When WMoGe2Si2 (#8) (-3% biaxial strain in the (010) plane) is calculated with DFT (PBEsol), the mean density of states in a window of roughly ±0.4 eV centred on E_F is 0.179 states/eV per atom. We ran PET-MAD-S 1.6 (machine-learned potential) on ZnSiN2 (#160) (-2.4% biaxial strain in the (0001) plane, other dimensions held) and found that its lowest zone-center optical phonon frequency (negative if imaginary) is 176.8 cm^-1. We ran LAK on Ni2GaAs (#26) (+4.5% shear strain between [010] and [001]) and found that its mean density of states in a window of roughly ±0.2 eV centred on E_F is 0.340 states/eV per atom. When SnGe (#186) is calculated with PET-OMAD-S (machine-learned potential), the atomic volume is 29 A^3/atom. When BAlAsSb (#156) is calculated with DFT (PBEsol), the lowest zone-center optical phonon frequency (negative if imaginary) is 52.59 cm^-1. We ran rev-vdW-DF2 on LaTa3O9 (#12) (+2% uniaxial strain along [010]) and found that its orientationally averaged effective hole mass (harmonic average) is 1.585 mₑ. When InCoF4 (P21/c) is calculated with PBE+U, the unit cell dimension a is 7.862 angstrom, the lattice parameter b is 5.660 angstrom, the c-axis lattice parameter is 7.840 angstrom and the β angle of the conventional unit cell is 100.6 degrees. When Ti2NbN3 (#71) (+1.5% uniaxial strain along [100], other dimensions held) is calculated with DFT (PBE), the mean density of states in a window of roughly ±0.2 eV centred on E_F is 0.448 states/eV per atom, the ΔE vs. the undeformed cell is 3.190 meV/atom and the uniaxial stress σ (positive in tension) is 7.033 GPa. When NaV2O5 (#59) (started as Pmn21) is calculated with MACE-MPA-0 (machine-learned potential), the atomic volume is 13 A^3/atom. Experimentally, NaV2O5 (Pmmn) has a volume of 12.12 Å³/atom (diffraction). We ran DFT (PBEsol) on LaB2 (#191) (+3% biaxial strain in the (11-20) plane, other dimensions held) (remark: doubtful) and found that its ΔE vs. the undeformed cell is 22.44 meV/atom. We ran DFT-LDA on MnVO4 (#63) (-1.5% uniaxial strain along [100]) and found that its unit cell dimension a is 5.402 angstrom, its lattice parameter b is 8.217 angstrom, its c-axis lattice parameter is 5.668 angstrom, its mass density is 4.484 g cm⁻³, its nearest-neighbor distance averaged over all atoms is 1.738 angstrom and its min. Mn–1NN distance is 1.852 angstrom. When β-quartz SiO2 (-0.5% uniaxial strain along [0001]) is calculated with PBE0@PBE, the computed minimum direct band gap is 8.355 eV. As measured, unstrained SiO2 (P42/mnm) has an optical gap of 8.75 eV (single crystal, 290 K, optical absorption threshold). When Sc2TaNbO8 (#5) is calculated with SevenNet-l3i5 (machine-learned potential), the lowest zone-center optical phonon frequency (negative if imaginary) is 98.16 cm^-1. When Ag2CuIn (#123) is calculated with DFT (PBEsol), the second-order elastic constant C13 is 92.54 GPa, the second-order elastic constant C33 is 135.5 GPa, the second-order elastic constant C44 is 42.88 GPa, the direction-averaged ω_p is 8.496 eV, the basal-plane Drude plasma energy ħω_p is 8.604 eV and the Drude plasma energy ħω_p along the c axis is 8.275 eV. When 2H delafossite CuAlO2 (+1.2% biaxial strain in the (0001) plane) is calculated with DFT (PBEsol), the static k value is 10. Experiment gives unstrained CuAlO2 (R-3m) a static permittivity of 9.3 (single crystal, in the basal plane, infrared reflectance and fringe fit). When TaNbAsP (#44) is calculated with LAK, the mean density of states in a window of roughly ±0.2 eV centred on E_F is 0.129 states/eV per atom. When La5Sn3 (P63/mcm) (+3% biaxial strain in the (10-10) plane, other dimensions held) is calculated with DFT (PBEsol), the mean density of states in a window of roughly ±0.4 eV centred on E_F is 1.134 states/eV per atom, the ΔE vs. the undeformed cell is 18.54 meV/atom and the mean in-plane stress σ_∥ (positive = tensile) is 2.943 GPa. We ran DFT (PBE) on PdNiSi2 (Pmc21) (-3% biaxial strain in the (100) plane, other dimensions held) and found that its nearest-neighbor distance averaged over all atoms is 2.308 angstrom, its min. Pd–1NN distance is 2.381 angstrom and its longest Pd bond length in the first coordination shell is 2.742 angstrom. We ran optB88-vdW on Sn4S5Se3 (P3m1) (on the lattice of W4S5Se3) and found that its mean density of states in a window of roughly ±0.4 eV centred on E_F is 0.512 states/eV per atom. We ran PBE+D3 on InAl2P3 (#156) and found that its computed VBM–CBM gap is 1.3 eV. We ran r2SCAN+rVV10 on Fe2SSe (#187) and found that its atomic volume is 13 A^3/atom. We ran PW91 on Fe2PtPd (Pmmm) and found that its net magnetization is 1.7 μ_B/atom. We ran MACE-MPA-0 (machine-learned potential) on InB2AlN4 (#156) and found that its second-order elastic constant C44 is 41.67 GPa. When TaVO5 (#11) (-3% uniaxial strain along [100]) is calculated with GLLB-SC, the orientationally averaged effective hole mass (harmonic average) is 2.259 mₑ. When double perovskite Ba2AgO6I is calculated with DFT (PBE) (remark: doubtful), the longitudinal sound speed in the polycrystalline material is 4.482 km s⁻¹, the transverse elastic wave velocity in the polycrystal is 2.151 km s⁻¹ and the Debye temperature from elastic constants is 286.5 K. When Ge2Bi2Te5 (Cm) (+0.8% biaxial strain in the (001) plane) is calculated with DFT (PBE), the atomic volume is 34 A^3/atom. When α-CuInSe2 is calculated with PBE0, the computed minimum direct band gap is 1.052 eV. Measurements on it find a band gap of 1.0 eV (chalcopyrite, 298 K). We ran HSE06@PBE on GaAl3O6 (#148) (-2% biaxial strain in the (0001) plane) and found that its computed minimum direct band gap is 6.826 eV. Experimentally, GaAl3O6 (alloy, R-3c) has a band gap of 7.88 eV (film, XPS energy-loss onset). We ran r2SCAN meta-GGA on NaLi3H8N4 (#5) (at 3 GPa) and found that its atomic volume is 8 A^3/atom. When YN (P63/mmc) is calculated with DFT (PBEsol), the computed minimum direct band gap is 0.861 eV. Experimentally, YN (Fm-3m) has a smallest direct gap of 1.45 eV (powder, optical absorption edge). We ran HSE06@PBE on InGa5P3As3 (#8) (-2.25% biaxial strain in the (001) plane) and found that its computed minimum direct band gap is 1.482 eV. When NbMoN2 (#156) is calculated with SCAN, the mean density of states in a window of roughly ±0.4 eV centred on E_F is 0.377 states/eV per atom.